DFT results

Compound & Space group & Case & Theory & Mean atomic volume [A^3/atom] & experiment \\
\hline
CdI2-type GeI2 & P-3m1 & - & rVV10 & 36 & GeI2 (P-6m2): volume 32.94 Å³/atom (diffraction) \\
triclinic BaBO3 & P1, No. 1 & pressure: 3 GPa & MACE-MPA-0 (machine-learned potential) & 16 & - \\
BaAg2Sn2 & I4/mmm & - & optB88-vdW & 29 & volume 26.26 Å³/atom (diffraction) \\
monoclinic Bi3SbS4F4 & Pm, No. 6 & - & DFT (LDA) & 18 & - \\
tetragonal YLaS2 & P4/mmm, No. 123 & - & r²SCAN+rVV10 & 23 & - \\
rhombohedral ZnSrO2 & R-3m, No. 166 & pressure: 6 GPa & PBEsol+D3(BJ)+U & 16 & ZnSrO2 (Pnma) at ambient pressure: volume 13.90 Å³/atom (diffraction) \\
tetragonal Sn8RhRu3 & P422, No. 89 & (100) biaxial strain, ε = -1% & DFT (r2SCAN) & 19 & - \\
orthorhombic Ru2LaP2 & Fmmm, No. 69 & - & DFT (r2SCAN) & 18 & - \\
tetragonal BaSrSi & P42/mmc, No. 131 & - & DFT (r2SCAN) & 40 & - \\
CdHg3ZnSTe4 & Cm & - & Stillinger-Weber (force field) & 31 & - \\
Hf4AlC2Te & P-6m2 & - & AM05 & 17 & - \\
orthorhombic CdAg2GeS2Te2 & Fmm2, No. 42 & - & BEEF-vdW & 29 & - \\
Sn3Si7 & I-4m2 & +3% uniaxial strain along [110] & vdW-DF3-opt2 & 25 & - \\
orthorhombic Pt2YLa & Amm2, No. 38 & (001) biaxial strain, ε = +0.8% & DFT-PBEsol & 23 & - \\
orthorhombic AlGaBN3 & Imm2, No. 44 & - & HSEsol & 9 & - \\
BeTe & F-43m & -0.75% uniaxial strain along [001] & DFT-PBEsol & 22 & - \\
tetragonal Ni8Re & I4/mmm, No. 139 & - & DFT (r2SCAN) & 11 & - \\
AuAlS2 & I-42d & - & PET-OMAD-S (machine-learned potential) & 20 & - \\
rhombohedral Zn2Cd2MgTe5 & R3m, No. 160 & - & PBEsol+U & 31 & - \\
MoCr7 & I4/mmm & -2% biaxial strain in the (001) plane & DFT-PBEsol & 11 & - \\
GaAl4N2As3 & I-4m2 & - & hybrid DFT (HSE06) & 17 & - \\
SrZn2PbTeSe3 & Pm & - & DFT-PBEsol & 28 & - \\
cubic WScBaNaO6 & F-43m, No. 216 & - & DFT (r2SCAN) & 13 & - \\
tetragonal Zn3MgNi6W2 & I4mm, No. 107 & - & DFT (r2SCAN) & 12 & - \\